Computed values

an independent-particle absorption spectrum (r2SCAN, shifted to G0W0's gap) run on Mg3N2 [Ia-3, cubic] finished: computed energy of the absorption threshold above the fundamental gap = 0.00 eV, birefringence value (Δn) at λ = 589 nm = 0.000, 589 nm refractive index = 2.15 [lab value: Mg3N2 (Ia-3): refractive index 2.3 (film, at 886 nm, spectroscopic ellipsometry)]
r²SCAN run on N2OZr6(012) [Pnnm, orthorhombic] finished: work function = 3.13 eV
r2SCAN with the coupling to phonons run on Cu3Nb4ScZr [P4/nmm, tetragonal], spin-orbit: if heavy finished: linear specific heat coefficient γel (r2SCAN, incl. any SOC correction) = 44.02 mJ/(mol K²)
a learned potential, quasi-harmonic to first order, on a structure that the potential relaxed and DFT didn't run on Cu3Mg2O6Ta [C2/m, monoclinic] finished: MLIP-predicted CLTE at T = 300 K, averaged over the three axes = 7.3 ppm/K, mean linear thermal expansion coefficient from 300 to 1000 K predicted by a machine-learning potential = 9.0 ppm/K, MLIP-predicted mode-averaged Gruneisen parameter at T = 300 K = 0.97, thermal pressure coefficient at 300 K from a machine-learning potential = 2.63 MPa/K
r2SCAN, from the Fermi surface run on NaGa2As2 [R-3m] finished: average unscreened plasma frequency = 2.47 eV
r²SCAN run on Ag2GeMgTe4 [I-42m, tetragonal] finished: volume per atom = 32.0 Å³/atom
phonons alone in r2SCAN, at 300 K run on ordered Na0.5Li0.5C6 [Immm, orthorhombic] finished: r2SCAN electron mean free path at 300 K = 29.0 nm
HSE06 run on BBeOsY [Pna21, orthorhombic] finished: computed minimum direct energy gap = 0.40 eV